DFT results

r2SCAN gives Al$_2$Ge$_2$O$_7$ (space group C2/m, monoclinic) a volume of 10.7 Å³/atom. In the lab, Al2Ge2O7 (C2/c) shows a volume of 11.39 Å³/atom (diffraction).

r2SCAN gives CaGeO$_8$SiSr$_3$ (space group C2, monoclinic) a volume of 15.0 Å³/atom.